## Cu1 Te3 Ti1 Tl1 (space group P2₁/m)
r²SCAN+rVV10 results
enthalpy of formation: -0.55 eV per atom

## rubidium hexafluoroscandate (space group P2₁/c)
r2SCAN results
enthalpy of formation: -3.55 eV per atom

## Ce3SiCl2 (space group Immm)
r2SCAN results
enthalpy of formation: -1.52 eV per atom

## PbI2 (space group R-3)
r²SCAN+rVV10 results
enthalpy of formation: -0.69 eV per atom
experimental value: PbI2 (P-3m1): formation enthalpy -0.606 eV per atom

## silver oxide (space group P-3m1)
PBE results
enthalpy of formation: 0.06 eV per atom
experimental value: Ag2O (Pn-3m): formation enthalpy -30.56 kJ/mol (298 K)

## aluminum orthoborate (space group C2/c)
HSE06 results
enthalpy of formation: -2.79 eV per atom

## Hg1 Nb2 Sb1 Ti4 (space group Pmmm)
r2SCAN results
enthalpy of formation: -0.21 eV per atom

## Sr2La2CoW2O12 (space group R-3m)
r²SCAN+U results
enthalpy of formation: -2.90 eV per atom

## Co3 Ir2 Mn3 Zr2 (space group R3m)
r2SCAN results
enthalpy of formation: -0.45 eV per atom

## Ta3ReS6 (space group Pm)
r2SCAN results
enthalpy of formation: -0.99 eV per atom

## sodium hydrogen selenide (space group Ama2)
r2SCAN results
enthalpy of formation: -0.70 eV per atom
experimental value: NaHSe (phase not stated): formation enthalpy -0.402 eV/atom (298 K)

## Mn3 Pt5 (space group Im-3m)
r2SCAN results
enthalpy of formation: -0.58 eV per atom

## Al2 La1 Pd1 (space group Cmcm)
r2SCAN results
enthalpy of formation: -0.78 eV per atom

## B2 Ho1 Os1 (space group Pnma)
PBE results
enthalpy of formation: -0.59 eV per atom

## Co4 H5 O10 Rh1 (space group P2₁)
r²SCAN+U+rVV10 results
enthalpy of formation: -1.11 eV per atom

## Ni5 Sn1 Te2 (space group I4/mmm)
PBE results
enthalpy of formation: -0.22 eV per atom

## B4 Li1 Y1 (space group Cmmm)
PBE results
enthalpy of formation: -0.41 eV per atom

## Cl1 O2 Pa1 (space group P-3m1)
r2SCAN results
enthalpy of formation: -3.35 eV per atom

## Zr3N3IF3 (space group P-1)
r²SCAN+rVV10 results
enthalpy of formation: -2.46 eV per atom

## Co2 Ni1 O3 (space group P-3m1)
r²SCAN+rVV10 results
enthalpy of formation: -1.15 eV per atom

## MgCu2-type CeNi₂
r2SCAN results
enthalpy of formation: -0.31 eV per atom

## C1 I1 Pa1 (space group P4/nmm)
r²SCAN+rVV10 results
enthalpy of formation: -0.94 eV per atom

## N1 P1 Ta1 V2 (space group Cmcm)
r2SCAN results
enthalpy of formation: -0.98 eV per atom

## Eu1 K1 S4 Si1 (space group P2₁)
PBE results
enthalpy of formation: -1.30 eV per atom

## B2 Ca1 Rh2 (space group Fddd)
PBE results
enthalpy of formation: -0.61 eV per atom

## Cs3 Ge5 H1 (space group P6₃/mmc)
r²SCAN+rVV10 results
enthalpy of formation: -0.12 eV per atom

## Ag1 Li2 Pb1 (space group F-43m)
r2SCAN results
enthalpy of formation: -0.30 eV per atom

## boron phosphide (space group P6₃/mmc)
PBE results
enthalpy of formation: -0.05 eV per atom
experimental value: BP (F-43m): formation enthalpy -115.5 kJ/mol, or -0.5984 eV/atom (298 K, fluorine combustion calorimetry)

## HfNbTe (space group P4/nmm)
r²SCAN+D4 results
enthalpy of formation: -0.55 eV per atom

## La3 N6 Ru2 (space group I4/mmm)
r2SCAN results
enthalpy of formation: -0.85 eV per atom

## Br9 Mo2 Rb3 (space group R3m)
r2SCAN results
enthalpy of formation: -1.35 eV per atom

## Cd1 O6 Sr2 U1 (space group P2₁/c)
HSE06 results
enthalpy of formation: -2.84 eV per atom